Calculated properties

formula; symmetry; case; theory; remark; result; lab value
cesium-I; -; under biaxial strain of +3% in the (111) plane; SevenNet-l3i5 (machine-learned potential); doubtful: the result may have an error that comes from the set-up or the analysis; V/N 112.0 A^3/atom; unstrained Cs (Im-3m): volume 110.45 Å³/atom (5 K, diffraction)
hexagonal InGaO₃; No. 194; -; HSE06; -; calculated bandgap energy 3.24 eV; InGaO3 (β-Ga2O3 type, C2/m): band gap 3.3 eV (approximate)
VAsO5; P-1; +3% biaxial strain in the (001) plane, other dimensions held; PBE+D3(BJ); -; "strain energy 10.85 meV/atom; ⟨σ∥⟩ (tension positive) 3.919 GPa"; -
GaInBN₃; No. 38; -; rVV10; -; CBM effective mass 0.18 mₑ; -
TiHf₂Si₆; No. 21; -; PBEsol; -; calculated bandgap energy 0.00 eV; -
cubic perovskite potassium bismuthate; -; -; rSCAN; -; V/N 14.9 A^3/atom; -
CdZn3S3Se; R3m; -1.5% uniaxial strain along [0001]; PBEsol; -; average transverse strain 0.402 %; -
AgTe; No. 216; -; PET-MAD-S 1.6 (machine-learned potential); -; "single-crystal elastic constant C11 48.51 GPa; single-crystal elastic constant C12 50.85 GPa; single-crystal elastic constant C44 -0.15 GPa"; -
Fe₂PtPd₉; No. 123; -; PBEsol; -; "density of states within about 0.4 eV of the Fermi energy 1.077 states/eV per atom; spin polarization ratio near the Fermi energy -26.68 %; maximum atom-resolved spin moment 3.230 Bohr magnetons"; -
Ni4SiGe3; Pm; +1% uniaxial strain along [010]; PBEsol; -; "longest Si–X distance (X = first-shell neighbor) 2.427 Å; average transverse strain -0.427 %"; -
WTiO4; I-4m2; -2% biaxial strain in the (001) plane; PBE; -; V/N 10.9 A^3/atom; -
CaAuAs; No. 194; under biaxial strain of +2% in the (10-10) plane; PBEsol; without LO-TO splitting; highest Γ-point phonon frequency 205 cm^-1; -
AlCu; No. 59; (010) biaxial strain, ε∥ = +3.6%, ε⊥ = 0; PBE; -; "density of states within about 0.2 eV of the Fermi energy 0.294 states/eV per atom; average band velocity magnitude at EF 8.364 10⁵ m/s; strain energy 24.30 meV/atom; ⟨σ∥⟩ (tension positive) 7.356 GPa"; -
trigonal tellurium; -; (0001) biaxial strain, ε∥ = -2.25%, ε⊥ = 0; vdW-DF2; doubtful: it relaxed to a cell whose proportions differ from the given one's by over 8%; calculated direct band gap 0.239 eV; unstrained Te (P3121): band gap 0.33 eV
WS₂ (tungsten disulfide); No. 194; under biaxial strain of +1.2% in the (0001) plane; PBE+D3(BJ); -; "strain energy 4.358 meV/atom; ⟨σ∥⟩ (tension positive) 3.486 GPa"; -
TiNb₂N₃; No. 164; -; PBE+D2; -; density of states within about 0.4 eV of the Fermi energy 0.464 states/eV per atom; -
zinc-blende silicon carbide; -; -; PET-OMAD-S (machine-learned potential); -; V/N 10.3 A^3/atom; volume 10.35 Å³/atom (diffraction)
CoPd₂Ni; No. 8; -; TPSS; -; net magnetic moment μ 0.83 μB per atom; -
ZrTe₂ (zirconium ditelluride); -; sheet; LDA; -; work function φ 5.12 eV; -
cinnabar-type mercury telluride; -; -; GLLB-SC; -; CBM effective mass 0.46 mₑ; HgTe (phase not stated): electron mass 0.031 m_e (4.4 K, interband magnetoabsorption)
Hf₂ZrTaSe₈; No. 10; +1% uniaxial strain parallel to [010]; r2SCAN+D3(BJ); -; calculated bandgap energy 0.00 eV; -
CuGeSb₂Se₅; No. 156; -; rev-vdW-DF2; -; calculated bandgap energy 0.00 eV; -
luzonite Ga₃AlAs₄; No. 215; under biaxial strain of +1.2% in the (001) plane; WC; -; calculated bandgap energy 0.57 eV; Ga0.75Al0.25As (alloy, F-43m): band gap 1.81 eV (film, 300 K, direct, reflectivity)
TiMo₂B₆; No. 166; -; r²SCAN; -; calculated bandgap energy 0.00 eV; -
SnS (tin monosulfide); -; sheet, in the PbS lattice; PBE; -; EA 3.34 eV; -
CdZnSiTe₄; No. 39; -; PBEsol; -; V/N 31.3 A^3/atom; -
GaSn3; Fm-3m; -; LDA; -; enthalpy of formation 0.07 eV/atom; -
RuCo2PdSi8; P4/mmm; -; r²SCAN; doubtful: it includes the strain energy of another functional's geometry; enthalpy of formation -0.32 eV/atom; -
MgCuZn2O4; Cm; -; MACE-MPA-0 (machine-learned potential); -; "G_VRH 32.86 GPa; VRH Young's modulus 90.33 GPa; ν (Hill average) 0.374; longitudinal sound velocity vl (polycrystalline) 5.846 km/s; polycrystalline transverse sound velocity 2.619 km/s; Debye temperature ΘD from the average sound velocity 381.6 K"; -
AlIn₂N₃; No. 164; -; LDA; -; V/N 10.9 A^3/atom; -
V₄AlTe₈; No. 216; -; SevenNet-0 (machine-learned potential); -; V/N 27.5 A^3/atom; -
CdHgSTe; No. 123; -; PET-MAD-S 1.6 (machine-learned potential); -; "G_VRH 27.98 GPa; VRH Young's modulus 72.99 GPa; single-crystal elastic constant C11 106.8 GPa; single-crystal elastic constant C12 53.20 GPa; single-crystal elastic constant C13 42.54 GPa; single-crystal elastic constant C33 79.34 GPa"; -